Calculated properties

CrI2 in P21, +4.5% biaxial strain in the (010) plane
functional: r2SCAN+D3(BJ)
mean atomic volume: 35.4 Å³ per atom
measured: unstrained CrI2 (Cmc21): volume 33.43 Å³/atom (diffraction)

AgLaNb$_2$O$_7$ (silver lanthanum niobium oxide) in I$\bar{4}$m2, #119, at 5 gigapascals
functional: PET-MAD-S 1.6 (machine-learned potential)
mean atomic volume: 14.0 Å³ per atom
measured: AgLaNb2O7 (I41/acd) at ambient pressure: volume 14.63 Å³/atom (diffraction)